DFT results

Ta3Ir2In3 (space group P-62m) by PBEsol → phonon-limited resistivity at 300 K 69 μΩ cm
ZrTi3S8 (space group R-3m) by PBEsol → shear modulus (Hill average) 31.02 GPa, Young's modulus (Hill average) 76.99 GPa, highest zone-centre vibration of the computed cell 371.5 cm⁻¹, Poisson's ratio (Hill average) 0.241, longitudinal speed of sound in a polycrystal 5.120 km/s, transverse speed of sound in a polycrystal 2.990 km/s
Sr2MgB2S6 (space group C2/m) by r²SCAN → hole mass (harmonic mean over directions) 0.683 m_e, highest zone-centre vibration of the computed cell 863.7 cm⁻¹
SrMg₂AsBi (space group P3m1, no. 156) by PET-MAD-S 1.6 (machine-learned potential) → volume 28 Å³ per atom
La₂NiN₂ (space group I4/mmm, no. 139) by MACE-MPA-0 (machine-learned potential) → volume 17 Å³ per atom
AgCdAsO₄ (space group I4̄, no. 82) by HSE06 → theoretical band gap 2.3 eV
Ga2Se2Te (space group I41md), -4.5% biaxial strain in the (110) plane by r²SCAN → energy relative to the unstrained cell 18.96 meV/atom, mean in-plane stress, positive in tension -2.495 GPa
BaAu₂P₄ (space group Fddd, no. 70), +1% biaxial strain in the (010) plane by HSE06 → volume 24 Å³ per atom; vs experimental value: unstrained BaAu2P4 (Fddd): volume 22.54 Å³/atom (293 K, diffraction)
SrIn2I4 (space group C2/m) by HSE06 → theoretical band gap 3.2 eV
Zr2TaNbGe2 (space group Immm) by r²SCAN → volume 19 Å³ per atom
HfRh₆Ga (space group P4/mmm, no. 123) by r²SCAN → lattice constant a 5.483 Å, lattice constant c 3.841 Å, density 12.45 g/cm³, mean distance to the nearest neighbour 2.691 Å
L12 MnPt3 (space group Pm-3m), -1.6% biaxial strain in the (110) plane by PBEsol → magnetic moment 1.0 μB per atom; vs experimental value: unstrained MnPt3 (Cu3Au type, Pm-3m): saturation moment per atom 1.03 μB (77 K)
φ-AgIn2 (space group I4/mcm), -1.5% biaxial strain in the (110) plane by PBEsol → lowest optical phonon at the zone centre (negative if imaginary) 51.66 cm⁻¹
ordered GeS₀.₄Te₀.₆ (space group Cm, no. 8) by r²SCAN → electron effective mass 0.22 electron masses
TiCu₃ (space group Fm3̄m, no. 225) by MACE-MPA-0 (machine-learned potential) (remark: without LO-TO splitting) → highest zone-center phonon 241 cm⁻¹
HfZrPtS₆ (space group Cm, no. 8), on the lattice of HfZrPtSe6 by optB88-vdW → theoretical smallest direct gap 1.344 eV
TiSi₂S₆ (space group P3̄1m, no. 162) by PBEsol → elastic constant C33 149.4 GPa, elastic constant C44 73.09 GPa, Poisson's ratio (Hill average) 0.259, longitudinal speed of sound in a polycrystal 7.698 km/s, transverse speed of sound in a polycrystal 4.392 km/s, elastic Debye temperature 566.2 K
PbGaAlSe₄ (space group P4/nbm, no. 125) by rVV10 (remark: doubtful: it includes the strain energy of another functional's geometry) → formation energy -0.7 eV per atom
CaSc₂AlO (space group P4/mmm, no. 123) by r²SCAN → density of states within about 0.2 eV of the Fermi level 0.499 states/eV per atom, Drude plasma energy (mean over directions) 2.906 eV, Drude plasma energy (in the basal plane) 3.026 eV, Drude plasma energy (along c) 2.651 eV, resistivity times mean free path, ρλ (mean over directions) 20.27 10⁻¹⁶ Ω m², resistivity times mean free path, ρλ (in the basal plane) 18.12 10⁻¹⁶ Ω m²
ScCu4In (space group F-43m) by PBEsol → theoretical band gap 0.0 eV
BaGa₂Se₂Te₂ (space group Cccm, no. 66) by PBEsol → volume 31 Å³ per atom
BaRuRhP2 (space group I-4m2) by LAK → formation energy -1.1 eV per atom
Lu₂C (space group P3̄m1, no. 164) by r2SCAN+D3(BJ)-ATM → resistivity times mean free path, ρλ (in the basal plane) 20.43 10⁻¹⁶ Ω m², resistivity times mean free path, ρλ (along c) 42.84 10⁻¹⁶ Ω m²
BaZnGa₂Al (space group I4̄m2, no. 119) by HSE06 → lowest optical phonon at the zone centre (negative if imaginary) 78.47 cm⁻¹
Ga₇AlN₅As₃ (space group P3m1, no. 156), -1.5% biaxial strain in the (0001) plane by HSEsol → volume 14 Å³ per atom
ordered Cd₀.₅Hg₀.₂₅Zn₀.₂₅Se₀.₇₅S₀.₂₅ (space group Pmm2, no. 25), -2.4% biaxial strain in the (001) plane by HSE06 → lowest optical phonon at the zone centre (negative if imaginary) 24.82 cm⁻¹
NbNiCo4 (space group F-43m) by PET-OMat-S (machine-learned potential) → bulk modulus 185 GPa
PbCdSe₂ (space group Pmc2₁, no. 26) by HSE06 → electron effective mass 0.47 electron masses
Zn2Al2O5 (space group Ima2) by DD-r2SCANH → theoretical smallest direct gap 5.349 eV
LaY3O6 (space group R3) by SG4 → mean electronic relative permittivity 4.347, long-wavelength refractive index (mean over directions) 2.085, birefringence (extraordinary less ordinary index) -0.056
NaBeP (space group P4/nmm, no. 129) by LDA (remark: doubtful) → electron effective mass 0.41 electron masses
RbTlSe (space group R3m, no. 160) by r²SCAN → volume 38 Å³ per atom